- Zn₂Sn₂As₃P [C2, No. 5]: HSE06, with r2SCAN's spin-orbit correction computed band-gap energy (Eg) in the PV cell 0.90 eV
- chalcopyrite-type CuPN₂: HSE06, without spin-orbit coupling computed band-gap energy (Eg) in the PV cell 3.27 eV
- Ca₂PbSnTe₄ [R3̄m, No. 166], light: 520, lifetime: 1, gap: HSE06, bands: semilocal: HSE06, with r2SCAN's spin-orbit correction computed band-gap energy (Eg) in the PV cell 1.09 eV
- Sb4Se3S3 [Pmc21]: HSE06, with r2SCAN's spin-orbit correction computed band-gap energy (Eg) in the PV cell 1.61 eV; vs observed: Sb4Se3S3 (alloy, Pnma): band gap = 1.33 eV (nanostructure, optical absorption)
- ordered Hg₀.₂Cd₀.₈Te [R3m, No. 160]: HSE06, with r2SCAN's spin-orbit correction computed band-gap energy (Eg) in the PV cell 0.88 eV; vs observed: Hg0.2Cd0.8Te (alloy, F-43m): band gap = 1.05 eV (300 K, optical transmission)